Crystal, Symmetry, System, Functional, Remark, Result, expt.
Zn3SSe2, No. 119, -, Stillinger-Weber (force field), -, average volume per atom 22 Å3/atom, -
Pb3Mg3S4Se2, No. 8, -, SevenNet-l3i5 (machine-learned potential), -, average volume per atom 24 Å3/atom, -
ordered Ge0.5Si0.5O2, No. 14, +0.75% [001] uniaxial strain, PBE+D3, -, electron effective mass m* 0.36 m_e, -
Fe9CaSi2, No. 141, -, DFT (PBE), -, highest spin moment of any atom 2.290 μ_B, -
Ga2NP, No. 115, -, DFT (PBEsol), -, Voigt–Reuss–Hill shear modulus 66.61 GPa; modulus of elasticity (Hill average) 168.3 GPa; stiffness matrix element C11 220.4 GPa; stiffness matrix element C12 49.41 GPa; stiffness matrix element C13 87.76 GPa; stiffness matrix element C33 174.2 GPa, -
rhombohedral TiBaO3, No. 160, external pressure of 6 GPa, HSE03, -, computed Eg^dir 3.789 eV, "TiBaO3 (P4mm) at ambient pressure: smallest direct gap = 3.05 eV (298 K, optical absorption)"
SrGeMoO6, No. 149, "(11-20) biaxial strain, ε = -1.5%", PET-OMAD-S+D3(BJ) (machine-learned potential), -, average volume per atom 13 Å3/atom, -
fcc Ta, -, -, ADP (force field), doubtful: the cell is unstable against strain in DFT, stiffness matrix element C11 85.59 GPa; stiffness matrix element C12 137.6 GPa; stiffness matrix element C44 84.18 GPa, -
NbCaAsO6, No. 149, -, DFT (PBE), without LO-TO splitting, maximum zone-center phonon frequency (no LO-TO splitting) 709 cm⁻¹, -
C49 TiSi2, No. 63, -1% [010] uniaxial strain, DFT (PBE), -, distance from titanium to the furthest atom in its first coordination sphere 2.811 Å; mean transverse strain ε_trans 0.164 %, -
Bi2HfMg, No. 166, -, PET-OMAD-S (machine-learned potential), without LO-TO splitting, maximum zone-center phonon frequency (no LO-TO splitting) 175 cm⁻¹, -
ordered Hg0.5Zn0.5S0.5Se0.5, No. 160, -, Stillinger-Weber (force field), -, average volume per atom 24 Å3/atom, -
wurtzite GaN, -, -, DFT (PBE), -, stiffness matrix element C33 353.6 GPa; stiffness matrix element C44 89.24 GPa; VRH Poisson's ratio 0.246; Vickers hardness HV from an empirical formula 15.77 GPa; longitudinal sound velocity vl (polycrystalline) 7.240 km/s; transverse acoustic velocity vT in polycrystalline form 4.204 km/s, "C33 = 398 GPa (wurtzite), C44 = 101 GPa (wurtzite), Poisson's ratio = 0.18 (single crystal, 298 K), Vickers hardness = 15.1 GPa, longitudinal speed of sound = 7.8 km/s (from the single-crystal elastic constants), transverse speed of sound = 4.44 km/s (from the single-crystal elastic constants)"
B1 KF, -, external pressure of 12 GPa, r2SCAN meta-GGA, doubtful, orientationally averaged effective hole mass (harmonic average) 2.531 m_e, -
Sn2LaPbO6, No. 155, -, DFT (PBE), -, calculated density 7.649 g cm⁻³; nearest-neighbor distance averaged over all atoms 2.218 Å; cell parameter a 5.956 Å; c lattice constant 14.40 Å; average Pb-site bond length (3 nearest neighbors) 2.537 Å, -
Ga3Sc2YN6, No. 12, -, PET-OMAD-S (machine-learned potential), -, K0 166 GPa, -
hcp Pt, -, -, SevenNet-0 (machine-learned potential), -, lowest ω_opt(Γ) (< 0 if imaginary) 56.03 cm⁻¹, -
TiO2, P3221, -, GFN1-xTB (tight binding), -, electron effective mass m* 2.01 m_e, "TiO2 (anatase, I41/amd): electron mass = 1 m_e (smallest effective mass, slightly oxygen-deficient)"
GaNbC2, P63mc, -, r2SCAN meta-GGA, -, computed VBM–CBM gap 0.4 eV, -
ordered K0.5Li0.5Ta0.5Nb0.5O3, No. 146, -, DFT (PBE), doubtful, orientationally averaged effective hole mass (harmonic average) 2.068 m_e, -
ordered W0.5Mo0.5O3, No. 26, -, rVV10, -, K0 65 GPa, -
NiCoGe2, No. 4, -, DFT (PBEsol), -, average volume per atom 12 Å3/atom, -
AlGa2NAs2, No. 156, -, DFT (PBE), -, calculated density 4.810 g cm⁻³; nearest-neighbor distance averaged over all atoms 2.222 Å; cell parameter a 3.753 Å; c lattice constant 9.349 Å; average N-site bond length (4 nearest neighbors) 2.156 Å, -
Ag3NaI4, No. 215, "(001) biaxial strain, ε = -1.5%", DFT (PBEsol), -, electron effective mass m* 0.21 m_e, -